At the DFT-PBEsol level, orthorhombic VRu2Zn intermetallic (Immm) shows a mean density of states in a window of roughly ±0.4 eV centred on E_F of 0.820 states/eV per atom, a Voigt–Reuss–Hill shear modulus of 89.09 GPa, a polycrystalline Young's modulus (Hill) of 239.3 GPa, a polycrystalline Poisson's ratio ν (Hill average) of 0.343, a longitudinal wave speed c_L in a polycrystal of 6.070 km/s and a S-wave velocity of the polycrystalline material of 2.967 km/s.
According to r2SCAN+rVV10, a neutral Ge vacancy in SrCoGe2 (R-3m) (32-atom cell) has a mean density of states in a window of roughly ±0.4 eV centred on E_F of 0.528 states/eV per atom, a spin polarisation near the Fermi level of -39.63 % and a largest local spin magnetic moment μ_spin of 1.188 μ_B.
According to DFT-HSE06, the neutral point defect Vac_Zr in trigonal ZrRuAl intermetallic (P31m) (simulation box of 27 atoms) has a mean density of states in a window of roughly ±0.4 eV centred on E_F of 0.499 states/eV per atom.
According to LAK, tetragonal In2ScAg3 intermetallic (P4/mmm) has a mean density of states in a window of roughly ±0.4 eV centred on E_F of 0.459 states/eV per atom.
At the DFT-r2SCAN level, the point defect Cd_Ti in tetragonal Ti2Ag intermetallic (I4/mmm) (10% Cd doping) shows a mean density of states in a window of roughly ±0.4 eV centred on E_F of 0.706 states/eV per atom.
At the r2SCAN+SOC level, the point defect N_C (next to 2 Tc and 4 U) in orthorhombic UTcC2 (uranium technetium carbide) (Pnma) (6.25% N doping) shows a mean density of states in a window of roughly ±0.4 eV centred on E_F of 1.147 states/eV per atom.
According to HSEsol, monoclinic Sc8P3S4 (C2/m) has a mean density of states in a window of roughly ±0.4 eV centred on E_F of 0.319 states/eV per atom.
According to BEEF-vdW, the neutral point defect Vac_Mo (site 4 of 4) in tetragonal Nb2Mo3 intermetallic (P4/mmm) (simulation box of 40 atoms) has a mean density of states in a window of roughly ±0.4 eV centred on E_F of 0.714 states/eV per atom.
According to rMS-RPBEl, the point defect Hf_La in monoclinic La2Ir2Cu intermetallic (C2/m) (1 out of 12) has a mean density of states in a window of roughly ±0.4 eV centred on E_F of 0.610 states/eV per atom.
At the r2SCAN-L level, tetragonal Y4SiAs2Se (I-4m2) shows a mean density of states in a window of roughly ±0.4 eV centred on E_F of 0.182 states/eV per atom.
According to DFT-PBEsol, tetragonal RbMnAs (rubidium manganese arsenide) (P4/nmm) (remark: doubtful: this method may have relaxed the cell to another structure than the given one) has a mean density of states in a window of roughly ±0.4 eV centred on E_F of 0.437 states/eV per atom and a largest local spin magnetic moment μ_spin of 3.252 μ_B. As measured, it has an ordered moment of 4.05 μB (powder, for Mn, 10.6 K, neutron diffraction).
According to DFT (LDA), the neutral point defect Si_Rh (5-fold site) in hexagonal MgRh6Si4 (magnesium rhodium silicide) (P-6m2) (simulation box of 33 atoms) has a mean density of states in a window of roughly ±0.4 eV centred on E_F of 0.345 states/eV per atom.